First-principles data

| Crystal | Symmetry | System | observed | Method | Result |
|---|---|---|---|---|---|
| CuSe | F-43m | - | CuSe (P63/mmc): volume 19.31 Å³/atom (diffraction) | PET-MAD-S 1.6 (machine-learned potential) | volume 20.0 Å³/atom |
| KLuZr2O6 | Pmm2 | - | - | GGA-PBE | mean electron effective mass 0.49 m_e |
| germanium nitride | I-43d | - | Ge3N4 (hexagonal): density 5.25 g/cm³ (powder, 298 K) | GGA-PBEsol | lattice constant a 6.812 Å; density 5.755 g/cm³; mean distance to the nearest neighbour 1.849 Å |
| N3 Nb5 V1 | Cm | +1.5% equibiaxial strain in (001) | - | PET-MAD-S 1.6 (machine-learned potential) | volume 13.2 Å³/atom |